| Compound | Space group | Case | Method | Remark | Result | experimental value |
|---|---|---|---|---|---|---|
| Ge1 Hg2 Li4 O8 Si1 | #6 | - | r2SCAN | doubtful | hole mass (harmonic mean over directions) 1.430 m_e | - |
| Mg1 O3 Ti1 | #160 | - | PBEsol | - | hole mass (harmonic mean over directions) 1.458 m_e | - |
| Hf1 O4 Zr1 | #115 | applied [110]–[001] shear of +2.25% | GLLB-SC | doubtful | hole mass (harmonic mean over directions) 1.828 m_e | - |
| Cd6 Se5 Te1 | #146 | - | PBEsol | - | hole mass (harmonic mean over directions) 0.163 m_e | - |
| rhombohedral WS$_{2}$ | - | -2.25% (0001) biaxial strain, out-of-plane dimension fixed | PBEsol+D3(BJ) | - | hole mass (harmonic mean over directions) 0.597 m_e; energy relative to the unstrained cell 18.44 meV/atom; mean in-plane stress, positive in tension -8.387 GPa | WS2 (single layer, P63/mmc): hole mass = 0.4 m_e (monolayer, film, 110 K, ARPES) |
| Li2SrNb2O7 | I4/mmm | +1% biaxial strain in the (001) plane | PBE | - | hole mass (harmonic mean over directions) 1.818 m_e; energy relative to the unstrained cell 2.323 meV/atom; mean in-plane stress, positive in tension 3.035 GPa | - |
| Mo2 S3 Se1 | - | 2D slab | AM05 | doubtful | hole mass (harmonic mean over directions) 0.595 m_e | - |
| K2NiF4-type Sr$_{2}$ZrO$_{4}$ | - | -0.8% axial strain in the [001] direction | WC | - | hole mass (harmonic mean over directions) 1.450 m_e; energy relative to the unstrained cell 0.674 meV/atom; uniaxial stress, positive in tension -1.746 GPa | - |